First-principles data

SCAN run on AuSe (C2/m) finished: cell volume per atom = 24.7 Å3/atom [lab value: volume = 23.02 Å³/atom (diffraction)]
r2SCAN run on AuI (P42/ncm) finished: cell volume per atom = 34.6 Å3/atom [lab value: volume = 32.48 Å³/atom (diffraction)]